HSE06 run on CCTO (CaCu3Ti4O12) finished: elastic modulus E at the HSE06 level = 327 GPa, modulus of elasticity in shear = 129 GPa, bulk modulus B = 232 GPa, minimum shear modulus = 117.1 GPa, universal elastic anisotropy factor = 0.071; vs expt.: Young's modulus = 256 GPa (powder, instrumented indentation), bulk modulus = 212 GPa (powder, energy-dispersive X-ray diffraction to 46 GPa at room temperature)